Calculated properties

crystal & symmetry & case & method & result & measured \\
\hline
hexagonal gallium mononitride & - & - & GFN1-xTB (tight binding) & compression modulus 98 GPa & bulk modulus 210 GPa (wurtzite, Brillouin scattering) \\
anatase-type zirconium(IV) oxide & #141 & - & PBE & mean atomic volume 14.7 Å³ per atom & ZrO2 (P21/c): volume 11.70 Å³/atom (diffraction) \\
Ti2CuAl & P3m1 & - & PBEsol & near-Fermi-level density of states (DOS, window half-width ≈ 0.2 eV) 0.574 states/eV per atom; ⟨v$_{F}$⟩ 2.653 10⁵ m/s & - \\
ordered Hf$_{0.25}$Zr$_{0.75}$O$_{2}$ & #25 & +3% equibiaxial strain in (001) & PET-MAD-S 1.6 (machine-learned potential) & mean atomic volume 11.8 Å³ per atom & - \\
matlockite-type BaFI & P4/nmm & +1.6% uniaxial strain along [100], other dimensions held & CHGNet 0.3.0 (machine-learned potential) & elastic strain energy 0.975 meV/atom; stress along the uniaxial loading direction (positive for tension) 0.619 GPa & - \\
PbGe & #216 & - & LDA & D(E$_{F}$) 0.157 states/eV per atom; ⟨v$_{F}$⟩ 8.608 10⁵ m/s & - \\
Fe$_{2}$PtPd & #65 & at 4 GPa & LDA (VWN) & net magnetization 1.57 μ_B/atom & - \\
BiSb & R3m & +4.5% biaxial strain in the (11-20) plane & PBE & calculated band gap 0.00 eV & - \\
B2 NiTi & Pm-3m & - & LAK & mean atomic volume 13.9 Å³ per atom & NiTi (P21/m): volume 13.64 Å³/atom (diffraction) \\
plumbous iodide (PbI$_{2}$) & - & two-dimensional structure & LDA & ΔH$_{f}$ -0.91 eV per atom & - \\
TiMoN2 & P3m1 & - & PBE & near-Fermi-level density of states (DOS, window half-width ≈ 0.4 eV) 0.480 states/eV per atom; degree of spin polarisation around E$_{F}$ 4.51 %; largest local magnetic moment (spin contribution) 0.367 μ_B; total energy with respect to the P63/mmc-ordered phase -5.018 meV/atom & - \\
HfO2 & P42/nmc & at 6 GPa & GW (G0W0 from PBE) & calculated direct band gap 6.515 eV & HfO2 (monoclinic, P21/c) at ambient pressure: smallest direct gap 5.61 eV (powder, 300 K, diffuse reflectance) \\
YInN$_{2}$ & #123 & - & r2SCAN & mean atomic volume 13.8 Å³ per atom & - \\
Cd$_{2}$HgS$_{3}$ & #44 & - & PBEsol & frequency of the lowest Γ-point optical mode (negative values denote imaginary frequencies) 33.14 1/cm & - \\
CoPt$_{3}$SiGe$_{3}$ & #6 & - & PBEsol & near-Fermi-level density of states (DOS, window half-width ≈ 0.2 eV) 0.313 states/eV per atom & - \\
Ga$_{6}$As$_{5}$Sb & #8 & - & WC & ΔH$_{f}$ -0.27 eV per atom & - \\
cubic caesium lead bromide & - & - & HSE06@PBE & calculated band gap 1.98 eV & - \\
2H-tungsten(IV) selenide & - & - & PBE+D3(BJ) & mean atomic volume 19.8 Å³ per atom & volume 20.15 Å³/atom (diffraction) \\
bcc indium metal & - & - & LDA & mean atomic volume 24.8 Å³ per atom & In (I4/mmm): volume 25.49 Å³/atom (diffraction) \\
ordered In$_{0.5}$Ga$_{0.5}$Se & #160 & - & PET-OMAD-S+D3(BJ) (machine-learned potential) & Hill shear modulus 19.64 GPa; polycrystalline Young's modulus (Hill) 49.75 GPa; second-order elastic constant C$_{11}$ 79.54 GPa; second-order elastic constant C$_{12}$ 28.17 GPa; second-order elastic constant C$_{13}$ 16.34 GPa; second-order elastic constant C$_{33}$ 50.38 GPa & - \\
ZrTiS$_{2}$Se$_{2}$ & #164 & - & PBE+D3(BJ) & near-Fermi-level density of states (DOS, window half-width ≈ 0.2 eV) 0.165 states/eV per atom & - \\
ordered Cd$_{0.5}$Hg$_{0.5}$Te & #123 & - & PBEsol & compression modulus 58 GPa & - \\
disilver selenide (Ag$_{2}$Se) & #64 & - & LDA & mean atomic volume 18.9 Å³ per atom & Ag2Se (P212121): volume 19.80 Å³/atom (diffraction) \\
In$_{4}$Ga$_{4}$S$_{3}$Se$_{5}$ & #156 & - & PBE+D3(BJ) & unit-cell parameter a 3.831 Å; lattice constant c 32.34 Å; density 4.967 g/cm^3; average nearest-neighbor distance 2.525 Å & - \\
Li$_{2}$MnN$_{2}$ & #164 & - & r2SCAN & mean atomic volume 8.3 Å³ per atom & - \\
GaAlSbBi & Pmm2 & - & SevenNet-0 (machine-learned potential) & compression modulus 40 GPa & - \\
Al$_{2}$BP$_{3}$ & #156 & - & SCAN & electron band mass 0.35 m_e & - \\
Nb$_{4}$TiCN$_{4}$ & #160 & at 7.5 GPa & r2SCAN & mean atomic volume 10.4 Å³ per atom & - \\
osmium monosilicide (OsSi) & #194 & initial structure: wurtzite & PBE & mean atomic volume 17.6 Å³ per atom & OsSi (P213): volume 13.22 Å³/atom (diffraction) \\
Pt$_{3}$Au & #221 & - & PBE & density 20.13 g/cm^3; average nearest-neighbor distance 2.836 Å; unit-cell parameter a 4.011 Å; average nearest-neighbor distance at the 12-coordinate Pt site 2.836 Å & - \\
Co$_{2}$Cu$_{3}$Al$_{2}$ & #160 & +0.5% equibiaxial strain in (0001) & PBEsol & mean atomic volume 12.1 Å³ per atom & - \\
BaSnZrNbO$_{6}$ & #99 & - & LDA & near-Fermi-level density of states (DOS, window half-width ≈ 0.2 eV) 0.267 states/eV per atom & - \\